Computed values

Crystal & Space group & System & Method & Remark & Result & measured \\
\hline
Pb$_{5}$SnZnSe$_{7}$ & R3m, no. 160 & - & HSE06 & - & calculated VBM–CBM gap 0.6 eV & - \\
SrRh$_{2}$S$_{6}$ & P$\bar{3}$1m, no. 162 & - & PET-OMAD-S (machine-learned potential) & - & cell volume per atom 19 Å³ per atom & - \\
Pt$_{5}$Zn & P4/mmm, no. 123 & - & r²SCAN & - & second-order elastic constant C$_{33}$ 299.8 GPa; second-order elastic constant C$_{44}$ 68.66 GPa; Poisson's ratio (Hill) 0.386; aggregate compressional wave velocity V$_{P}$ 4.108 km/s; transverse wave speed c$_{T}$ in a polycrystalline solid 1.773 km/s; Θ$_{D}$ (elastic) 242.2 K & - \\
MnPt15 & Pm-3m & - & LAK & - & DOS within ~0.4 eV of E$_{F}$ 0.841 states/eV per atom; DOS spin polarization near E$_{F}$ 5.95 %; largest on-site spin moment 4.073 μB & - \\
ScInB2N4 & P4/mmm & - & SCAN+rVV10 & - & DOS within ~0.2 eV of E$_{F}$ 0.184 states/eV per atom & - \\
FeCo$_{3}$Zn$_{4}$ & P4/mmm, no. 123 & +3% (001) biaxial strain, out-of-plane dimension fixed & PBEsol & - & DOS within ~0.2 eV of E$_{F}$ 1.425 states/eV per atom; DOS spin polarization near E$_{F}$ -79.67 %; largest on-site spin moment 2.460 μB; energy relative to the unstrained structure 21.39 meV atom⁻¹; average in-plane normal stress (+ tensile, − compressive) 9.354 GPa & - \\
Sc4SbTe4 & C2/m & -2% uniaxial strain along [001] & HSE06 & - & cell volume per atom 27 Å³ per atom & - \\
FePdNi & C2/m, no. 12 & - & MACE-MPA-0 (machine-learned potential) & without LO-TO splitting & highest phonon wavenumber at q = 0 (without LO–TO splitting) 223 cm-1 & - \\
Mn$_{3}$Pt$_{4}$Ni$_{4}$ & Immm, no. 71 & -2.25% (001) biaxial strain, out-of-plane dimension fixed & r²SCAN & not the ground state & magnetization M 1.3 μ_B/atom & - \\
BiSb$_{3}$Te$_{6}$ & C2, no. 5 & - & PBEsol & doubtful: a label or description may not fit the structure that was computed & DOS within ~0.4 eV of E$_{F}$ 0.587 states/eV per atom & - \\
TiCu$_{2}$Ga$_{5}$ & I4/mmm, no. 139 & - & PET-OMat-S (machine-learned potential) & - & cell volume per atom 15 Å³ per atom & - \\
Ti2Al7 & Fmmm & - & PBEsol & - & cell volume per atom 16 Å³ per atom & - \\
CaGeS$_{2}$ & Fd$\bar{3}$m, no. 227 & - & vdW-DF3-opt2 & - & enthalpy of formation -1.3 eV/atom & - \\
Ni$_{2}$Ag$_{2}$In$_{5}$Bi & P3m1, no. 156 & - & AM05 & doubtful: it includes the strain energy of another functional's geometry & enthalpy of formation 0.0 eV/atom & - \\
Ag$_{2}$HgSiS$_{3}$Te & Cm, no. 8 & +2% (010) biaxial strain, out-of-plane dimension fixed & HSE06 & - & calculated VBM–CBM gap 1.1 eV & - \\
ZnAl$_{2}$SnN$_{4}$ & I$\bar{4}$2m, no. 121 & - & r²SCAN & - & cell volume per atom 12 Å³ per atom & - \\
RuNi5Si6 & Pmm2 & - & r²SCAN & - & bulk elastic modulus 198 GPa & - \\
CsUCuSe$_{3}$ & Cmcm, no. 63 & - & LDA & - & magnetization M 0.3 μ_B/atom & - \\
MgBe$_{2}$Zn$_{3}$Te$_{6}$ & P3m1, no. 156 & - & r²SCAN & - & calculated smallest direct gap 2.192 eV & - \\
TaMoS2Se2 & - & sheet, +4% uniaxial strain along a shortest lattice vector, other dimensions held & r2SCAN+rVV10 & doubtful & electron work function 6.0 eV & - \\
TaNi3 & Pmmn & - & PBEsol & - & cell volume per atom 12 Å³ per atom & volume 12.34 Å³/atom (diffraction) \\
SrRhIrGe$_{2}$ & I$\bar{4}$m2, no. 119 & +1.5% (110) biaxial strain & LDA & - & DOS within ~0.2 eV of E$_{F}$ 0.278 states/eV per atom; energy relative to the unstrained structure 5.309 meV atom⁻¹; average in-plane normal stress (+ tensile, − compressive) 3.272 GPa & - \\
C6H6IP & P21/m & - & optB88-vdW & - & cell volume per atom 13 Å³ per atom & - \\
Sr2CaPBi & P4/mmm, no. 123 & - & PBEsol & - & polycrystalline shear modulus in the Voigt-Reuss-Hill approximation 24.73 GPa; Young's modulus (Voigt–Reuss–Hill average) 60.12 GPa; second-order elastic constant C$_{11}$ 91.27 GPa; second-order elastic constant C$_{12}$ 4.98 GPa; second-order elastic constant C$_{13}$ 7.34 GPa; second-order elastic constant C$_{33}$ 95.17 GPa & - \\
BaIrRhP2 & I-4m2 & - & PET-OMat-S (machine-learned potential) & - & second-order elastic constant C$_{44}$ 29.24 GPa; Poisson's ratio (Hill) 0.286; aggregate compressional wave velocity V$_{P}$ 4.219 km/s; transverse wave speed c$_{T}$ in a polycrystalline solid 2.308 km/s; Θ$_{D}$ (elastic) 281.2 K & - \\
ScAuAg & P4/mmm & - & PBEsol & - & calculated VBM–CBM gap 0.0 eV & - \\
Mn$_{2}$STe & Pmc2$_{1}$, no. 26 & constrained to the Mg$_{2}$STe lattice & r²SCAN & - & calculated VBM–CBM gap 0.8 eV & - \\
Pb$_{2}$ZrSnO$_{6}$ & P4/mmm, no. 123 & - & r²SCAN & - & median of the energy distribution of optical transitions 6.467 eV & - \\
LuZn$_{4}$ & I4/mmm, no. 139 & - & PET-OMAD-S (machine-learned potential) & - & lowest zone-center optical phonon frequency (negative if imaginary) 31.01 cm-1 & - \\
Sr$_{2}$MgPb$_{3}$ & Cm, no. 8 & - & r²SCAN & - & enthalpy of formation -0.5 eV/atom & - \\
PtAuAg10 & Cm & - & r²SCAN & - & shortest Au–X distance (X in the first shell) 2.873 Å; distance from Au to its farthest first-shell neighbor 2.906 Å & - \\
MnCu$_{2}$ & Pnma, no. 62 & constrained to the MnPt$_{2}$ lattice & r²SCAN & - & DOS within ~0.4 eV of E$_{F}$ 0.475 states/eV per atom; largest on-site spin moment 4.091 μB & - \\